PBEsol predicts that InSb [C2/m, no. 12] has a N(E) within ~0.2 eV of E_F of 0.518 states/eV per atom and a mean Fermi speed of 11.76 10⁵ m/s. PW91 gives Au [Fm-3m] (at 2 GPa) a N(E) within ~0.2 eV of E_F of 0.278 states/eV per atom, a mean Fermi speed of 13.57 10⁵ m/s, a direction-averaged ω_p of 9.040 eV and an orientationally averaged ρλ figure of merit of 8.283 10⁻¹⁶ Ω m². When Au (Fm-3m) at ambient pressure is measured, the plasma energy is 8.89 eV (Drude fit to optical data). PBEsol gives HfSi4WZr2 [Pm, no. 6] (-1% uniaxial strain along [010]) a N(E) within ~0.2 eV of E_F of 0.464 states/eV per atom, a strain energy per atom of 0.706 meV atom⁻¹ and a σ (uniaxial, tension positive) of -1.516 GPa. r2SCAN gives InBNSb [R3m] a N(E) within ~0.2 eV of E_F of 0.110 states/eV per atom. WC predicts that C54 TiSi2 [Fddd] has a N(E) within ~0.2 eV of E_F of 0.355 states/eV per atom. LAK predicts that Ir3SeTe5 [Cm, no. 8] (-1.6% biaxial strain in the (010) plane) has a N(E) within ~0.2 eV of E_F of 0.182 states/eV per atom, a strain energy per atom of 7.402 meV atom⁻¹ and an avg. in-plane stress (+ = tension) of -3.077 GPa. PBEsol gives Al4Co2Ti [Cm, no. 8] (-2.25% uniaxial strain along [001], other dimensions held) a N(E) within ~0.2 eV of E_F of 0.643 states/eV per atom, a strain energy per atom of 5.300 meV atom⁻¹ and a σ (uniaxial, tension positive) of -5.664 GPa. LDA gives Se2Te2VZr [Pm, no. 6] a N(E) within ~0.2 eV of E_F of 0.573 states/eV per atom, a spin polarization P close to the Fermi level of 57.31 % and a maximum local spin moment of 1.537 μB. vdW-DF-C09 predicts that Co3GePdSi3 [R3, no. 146] has a N(E) within ~0.2 eV of E_F of 0.439 states/eV per atom. r2SCAN predicts that PdPtSi [F-43m, no. 216] (-3% uniaxial strain along [001]) has a N(E) within ~0.2 eV of E_F of 0.378 states/eV per atom, a mean Fermi speed of 7.828 10⁵ m/s, a strain energy per atom of 2.479 meV atom⁻¹ and a σ (uniaxial, tension positive) of -4.412 GPa. LDA predicts that Ge2In2STe4 [Cm, no. 8] (at 2 GPa) has a N(E) within ~0.2 eV of E_F of 0.238 states/eV per atom. r2SCAN gives N4Nb2TiZr [R3m, no. 160] (-1% biaxial strain in the (0001) plane) a N(E) within ~0.2 eV of E_F of 0.400 states/eV per atom and an avg. in-plane stress (+ = tension) of -4.634 GPa. PBEsol predicts that a nanosheet of MoReS2Te2 has a N(E) within ~0.2 eV of E_F of 0.484 states/eV per atom. PBE+D3(BJ) gives Br2MoN2Nb [P-6m2, no. 187] a N(E) within ~0.2 eV of E_F of 0.880 states/eV per atom. PBEsol predicts that Al3AuCo [P3m1, no. 156] has a N(E) within ~0.2 eV of E_F of 0.231 states/eV per atom. PBEsol gives C15 Al2Sc (at 3 GPa) a N(E) within ~0.2 eV of E_F of 0.598 states/eV per atom and a T_m of 1794 K. Experimentally, Al2Sc (Fd-3m) at ambient pressure has a melting point of 1693 K.